DFT results

Q: What does WC give for Ni₃Pd₂PtSi₃ [Amm2] (+1.6% biaxial strain in the (010) plane)?
A: The electronic density of states near the Fermi level (within about 0.2 eV) is 0.257 states/eV per atom.

Task: estimate the GGA-PBEsol result for Fe₂PdPt [P3m1].
Answer: electronic density of states near the Fermi level (within about 0.2 eV) 1.024 states/eV per atom, average Fermi velocity 3.012 10⁵ m/s, spin polarization P close to the Fermi level -64.70 % and maximum spin magnetic moment on a single atom 2.812 μ_B

Q: What does PBE+D3(BJ) give for Fe4S3Te [P4mm] (+1% biaxial strain in the (001) plane)?
A: The electronic density of states near the Fermi level (within about 0.2 eV) is 0.625 states/eV per atom, the spin polarization P close to the Fermi level is -3.20 %, the maximum spin magnetic moment on a single atom is 0.067 μ_B, the E(ε) − E(0) is 2.045 meV atom⁻¹ and the ⟨σ∥⟩ (tension positive) is 1.964 GPa.

Q: What does PBEsol+SOC give for TaW₂ [Fmmm]?
A: The electronic density of states near the Fermi level (within about 0.2 eV) is 0.436 states/eV per atom and the average Fermi velocity is 7.520 10⁵ m/s.

Task: estimate the GGA-PBEsol result for alpha-calcium metal.
Answer: electronic density of states near the Fermi level (within about 0.2 eV) 1.288 states/eV per atom, average Fermi velocity 3.690 10⁵ m/s, direction-averaged Drude plasma frequency 4.125 eV and orientation-averaged ρλ product 11.88 10⁻¹⁶ Ω m²

Q: What does r²SCAN give for C15 Ir₂Y [Fd-3m] (-0.5% biaxial strain in the (001) plane)?
A: The electronic density of states near the Fermi level (within about 0.2 eV) is 0.558 states/eV per atom, the E(ε) − E(0) is 0.861 meV atom⁻¹ and the ⟨σ∥⟩ (tension positive) is -1.519 GPa.

Q: What does LDA give for Te₂VZr₆ [P-62m]?
A: The electronic density of states near the Fermi level (within about 0.2 eV) is 0.830 states/eV per atom.

Q: What does LDA give for a 2D form of SeTeTi (on the lattice of HfSeTe) (remark: doubtful)?
A: The electronic density of states near the Fermi level (within about 0.2 eV) is 0.294 states/eV per atom.

Task: estimate the r²SCAN+rVV10 result for GeHgSe₂ [P-6m2].
Answer: electronic density of states near the Fermi level (within about 0.2 eV) 0.310 states/eV per atom

Q: What does GGA-PBEsol give for Bh CoPt?
A: The electronic density of states near the Fermi level (within about 0.2 eV) is 0.971 states/eV per atom, the average Fermi velocity is 3.762 10⁵ m/s, the spin polarization P close to the Fermi level is -62.38 % and the maximum spin magnetic moment on a single atom is 1.928 μ_B.
Measurements on CoPt (P4/mmm) find an ordered moment of 1.7 μB (powder, for Co, neutron diffraction).

Task: estimate the r²SCAN result for Sr2TiNbO6 [P4/mmm] (+1.6% uniaxial strain along [001], other dimensions held).
Answer: electronic density of states near the Fermi level (within about 0.2 eV) 0.198 states/eV per atom

Task: estimate the r²SCAN+rVV10 result for ordered Zr₀.₅Ti₀.₅N [R-3m].
Answer: electronic density of states near the Fermi level (within about 0.2 eV) 0.379 states/eV per atom and average Fermi velocity 6.960 10⁵ m/s